Calculated properties

BiI3 (Cmcm), (001) surface
functional: optB86b-vdW
ionization potential: 6.52 eV
expt.: BiI3 (R-3): ionisation energy = 6.3 eV (film, ultraviolet photoelectron spectroscopy)

Te5O12F6 (P-3)
functional: r2SCAN+rVV10
density: 5.69 g/cm³
energy above competing phases: 3 meV/atom
cohesive energy: 3.64 eV/atom

600 °C-grown Ge with 10^20.2/cm³ Al doping
functional: r2SCAN
remark: in holes, at the solubility limit
log10 of the doping limit per cm³: 20.62

BaIr2Al9 (P6/mmm, No. 191)
functional: r2SCAN
volume: 19.4 Å³ per atom